* tetragonal BiCuSeO [P4/nmm], (100)-oriented surface, 4.0 Å film: HSEsol computed min. direct gap 1.264 eV
* orthorhombic Ta$_3$N$_5$: GGA-PBEsol computed min. direct gap 1.413 eV
* Cd2ZnS2Se [Imm2], (010) surface, 12.1 Å film: HSE06@PBE computed min. direct gap 2.404 eV
* trigonal ordered Si$_{0.5}$Ge$_{0.25}$Sn$_{0.25}$ [P3m1], (11-20)-oriented surface, 6.1 Å film, hydrogen-capped: GGA-PBE computed min. direct gap 2.483 eV
* rhombohedral Ga$_3$AlPAs$_3$ [R3m], (11-20)-oriented surface, 4.0 Å film: LDA computed min. direct gap 1.864 eV
* InGa2As3 [Imm2]: PBE0@PBE computed min. direct gap 1.595 eV
* alpha-quartz SiO$_2$ [P3$_1$21], (0001)-oriented surface, 5.5 Å film: BLYP computed min. direct gap 3.422 eV [measured: bulk SiO2 (P42/mnm): optical gap 8.75 eV (single crystal, 290 K, optical absorption threshold)]
* trigonal Zn$_2$PI [P3m1]: HSE06@PBE computed min. direct gap 1.771 eV
* monoclinic ordered Hf$_{0.5}$Ti$_{0.5}$O$_2$ [Pc], (010)-oriented surface, 9.4 Å film: HSE computed min. direct gap 4.611 eV
* rock-salt SrO, (001)-oriented surface, 7.8 Å film: HSE computed min. direct gap 3.345 eV [measured: bulk SrO (NaCl structure, Fm-3m): smallest direct gap 5.79 eV (2 K, at X)]
* monoclinic CdHgZnS$_3$ [Cm], (010)-oriented surface, 6.1 Å film: HSE06@PBE computed min. direct gap 2.487 eV
* matlockite PbFCl, (100)-oriented surface, 10.2 Å film: PBE+SOC computed min. direct gap 3.182 eV [measured: bulk PbFCl (P4/nmm): band gap 5.2 eV (single crystal, reflection spectroscopy)]